| Crystal | Symmetry | Case | Functional | Remark | Result | expt. |
|---|---|---|---|---|---|---|
| hexagonal Nb4B2SnTe | P-6m2 | -1.2% uniaxial strain along [11-20] | DFT (r2SCAN) | - | min. optical phonon freq. at Γ (imag. as negative) 87.55 cm-1 | - |
| rhombohedral intermetallic SrCu3 | R-3m | - | DFT (LDA) | - | mean atomic volume 18.6 Å^3/atom | - |
| CdZn3S3Te | P3m1 | at 2 GPa | MACE-MPA-0 (machine-learned potential) | - | min. optical phonon freq. at Γ (imag. as negative) 32.38 cm-1 | - |
| fluorite-type PtAl2 | - | -3.6% uniaxial strain along [001], other dimensions held | PET-OMAD-S (machine-learned potential) | - | min. optical phonon freq. at Γ (imag. as negative) 254.1 cm-1 | - |
| rhombohedral Li4SrSb2 (lithium strontium antimonide) | R-3m | - | DFT (r2SCAN) | - | hole effective mass (harmonic mean over directions) 0.323 m_e | - |
| trigonal Ni9In2Sb (nickel indium antimonide) | P-3m1 | - | HSEsol | - | density of states within about 0.4 eV of the Fermi energy 0.226 states/eV per atom; spin polarisation near the Fermi level 17.21 %; highest spin magnetic moment among all atomic sites 0.653 Bohr magnetons | - |
| Ge3Si2C | P3m1 | -0.5% biaxial strain in the (10-10) plane | DFT (r2SCAN) | - | min. optical phonon freq. at Γ (imag. as negative) 75.52 cm-1 | - |
| ZrGa2-type TiAl2 | - | +2.25% shear strain between [100] and [001] | DFT (r2SCAN) | - | min. optical phonon freq. at Γ (imag. as negative) 225.0 cm-1 | - |
| tetragonal Ba2Sc2O5 (barium scandium oxide) | P4/mmm | at 6 GPa | rigid-ion Morse (force field) | - | mean atomic volume 15.1 Å^3/atom | - |
| trigonal Ag2TlGaO4 (silver thallium gallium oxide) | P-3m1 | - | WC | doubtful: it includes the strain energy of another functional's geometry | formation enthalpy -0.81 eV atom⁻¹ | - |
| hexagonal intermetallic LaPt3Al2 | P6/mmm | - | hybrid DFT (HSE06) | - | theoretical band-gap energy 0.00 eV | - |
| triclinic Ba2Se2S | P-1 | - | DFT (r2SCAN) | - | bulk modulus B0 38 GPa | - |
| tetragonal K2GeMoN4 | I-4 | - | r2SCAN+rVV10 | - | conduction-band effective mass 1.08 m_e | - |
| cubic Fr2RbBiH6 (francium rubidium bismuth hydride) | Fm-3m | - | DFT (PBEsol) | - | hole effective mass (harmonic mean over directions) 0.880 m_e; GH 8.56 GPa; Young's modulus (Voigt–Reuss–Hill average) 21.71 GPa; elastic stiffness coefficient c11 35.27 GPa; elastic stiffness coefficient c12 5.83 GPa; elastic stiffness coefficient c44 5.85 GPa | - |
| tetragonal ordered Sc0.5In0.5N | P4/nmm | - | SevenNet-0 (machine-learned potential) | - | elastic stiffness coefficient c44 100.9 GPa; ν_VRH 0.283; longitudinal sound velocity vl (polycrystalline) 6.886 km/s; polycrystalline transverse sound velocity 3.787 km/s; Debye characteristic temperature from elastic data 545.6 K | - |
| hexagonal diamond Si | - | - | DFT (LDA) | - | mean atomic volume 19.6 Å^3/atom | Si (Fd-3m): volume = 20.02 Å³/atom (298 K, diffraction) |